Calculated properties

formula, space group, system, method, remark, result, observed
hcp Re, -, under 2.5 GPa pressure, PBEsol, -, dilatation ΔV/V -0.620 %, -
TlCl, No. 225, -, r2SCAN, -, lattice parameter a 6.429 Å; crystal density 5.996 g/cm^3; average nearest-neighbour interatomic distance 3.214 Å, density = 6.37 g/cm³ (NaCl structure); TlCl (Fm-3m): a = 6.3 Å (film)
CoAl, Pm-3m, on the lattice of IrAl, PBEsol, -, average nearest-neighbour interatomic distance 2.589 Å; avg. NN distance at the Co site (8 neighbors) 2.589 Å, -
Pt6ZnSn, No. 225, -, PBEsol, -, atomic volume 15 Å³/atom, -
body-centered cubic Rb, -, ε_biax = +2.4% in the (111) plane, PBEsol, -, lattice parameter a 5.634 Å; crystal density 1.589 g/cm^3; average nearest-neighbour interatomic distance 4.752 Å; shortest bond length from Rb to its first coordination sphere 4.752 Å; first-shell Rb bond distance (max.) 4.921 Å; strain perpendicular to the (111) plane -1.543 %, "unstrained Rb (bc cubic, Im-3m): density = 1.53 g/cm³ (293 K); unstrained Rb (bcc, Im-3m): a = 5.62 Å"
TaWMoAl, No. 216, -, PBE, -, mean density of states in a window of roughly ±0.2 eV centred on EF 1.043 states/eV per atom; avg. Fermi velocity vF 3.632 10⁵ m/s, -
gamma-MoC, No. 187, under 2.5 GPa pressure, PBEsol, -, C13 188.0 GPa; C33 915.2 GPa; C44 281.1 GPa; Poisson's ratio (Hill) 0.222; longitudinal wave speed cL in a polycrystal 9.085 km s⁻¹; polycrystalline transverse sound velocity 5.429 km s⁻¹, MoC (hexagonal) at ambient pressure: Poisson's ratio = 0.204
calcite CaCO3, -, -, AM05, -, CBM effective mass 1.82 m₀, -
Sc3TiN4, No. 221, -, PBEsol, doubtful, mean density of states in a window of roughly ±0.4 eV centred on EF 0.163 states/eV per atom, -
zinc-blende BP, F-43m, at 5 GPa, GW (G₀W₀@PBE), -, theoretical Eg (direct) 4.371 eV, "BP (F-43m): smallest direct gap = 4.25 eV (film, photo- and electroreflectance)"
Al4SbP3, No. 215, -, GLLB-SC, -, theoretical E_gap 1.3 eV, -
Zn2STe, No. 156, -, LDA, -, hole conductivity effective mass (directional harmonic mean) 0.250 m₀, -
In2AlN3, No. 164, +2.4% strain applied along the [0001] axis, PBEsol, -, hole conductivity effective mass (directional harmonic mean) 0.651 m₀; Voigt–Reuss–Hill shear modulus 111.6 GPa; aggregate Young's modulus Y (VRH) 279.3 GPa; C11 358.6 GPa; C12 128.3 GPa, -
B1 NaI, -, -, rSCAN, -, atomic volume 34 Å³/atom, volume = 33.90 Å³/atom (diffraction)
rhombohedral MoB2, -, ε_biax = +0.5% in the (0001) plane, PBEsol, -, mean density of states in a window of roughly ±0.2 eV centred on EF 0.308 states/eV per atom; direction-averaged ωp 6.171 eV; free-carrier plasma energy in the ab plane 5.480 eV; c-axis unscreened plasma energy 7.361 eV; direction-averaged ρλ 8.871 10⁻¹⁶ Ω m²; basal-plane ρλ 10.47 10⁻¹⁶ Ω m², -
rock-salt BaSe, -, -, PBEsol, -, Voigt–Reuss–Hill shear modulus 22.82 GPa; aggregate Young's modulus Y (VRH) 57.63 GPa; C11 93.89 GPa; C12 13.74 GPa; C44 15.36 GPa, -
cubic ReO3, -, -1.5% strain applied along the [110] axis, PET-OMAD-S (machine-learned potential), without LO-TO splitting, highest optical phonon frequency at Γ 738 cm^-1, -
B2NP, No. 122, ε_biax = +0.5% in the (110) plane, GLLB-SC, -, hole conductivity effective mass (directional harmonic mean) 1.355 m₀, -
CaRu2P2, No. 139, -, PET-OMAD-S (machine-learned potential), -, C44 72.60 GPa; Poisson's ratio (Hill) 0.212; longitudinal wave speed cL in a polycrystal 5.842 km s⁻¹; polycrystalline transverse sound velocity 3.531 km s⁻¹; Debye temperature from elastic constants 464.9 K, -
wurtzite CdS, P63mc, +1% biaxial strain in the (0001) plane, PBEsol, -, strain perpendicular to the (0001) plane -0.957 %, -
Ca3BN3, No. 123, -, PBE, without LO-TO splitting, highest optical phonon frequency at Γ 1672 cm^-1, -
PdAgSnSb, No. 156, -, PBEsol, -, Debye temperature from elastic constants 208.2 K, -
LiAlTe2, I-42d, -, r2SCAN, -, CBM effective mass 0.38 m₀, -
ω-Hf, -, -, AM05, -, Debye temperature from elastic constants 259.8 K, Hf (P63/mmc): Debye temperature = 252 K (compiled low-temperature limit)
ZrCoBi, No. 216, -, GW (G₀W₀@PBE), -, theoretical E_gap 1.2 eV, -
Rb2AgBiCl6, No. 225, -, HSE06@PBE, -, theoretical E_gap 2.8 eV, -
Ga2S3, No. 167, -, PBE+D3, -, hole conductivity effective mass (directional harmonic mean) 0.562 m₀, -
SnSiO4, No. 65, -, PBEsol, -, theoretical E_gap 2.1 eV, -
Ba, No. 229, -, PBEsol, -, λep 0.270; electron mean free path (EMFP) at 300 K 9.406 nm, -
B2 YZn, -, -, r2SCAN, -, electron-phonon resistivity at 300 K 40 uOhm cm, "resistivity = 30 μΩ cm (β' (ordered beta-brass type), single crystal, 298 K, approximate value)"
NiS, No. 131, -, PBEsol, -, Voigt–Reuss–Hill shear modulus 22.00 GPa; aggregate Young's modulus Y (VRH) 62.24 GPa; C11 187.0 GPa; C12 42.28 GPa; C13 109.1 GPa; C33 252.3 GPa, -
Nb2AlC MAX phase, -, ε_biax = -1.5% in the (10-10) plane, PBEsol, -, electron-phonon resistivity at 300 K 15 uOhm cm, "unstrained Nb2AlC (211 MAX phase, P63/mmc): resistivity = 39 μΩ cm (300 K)"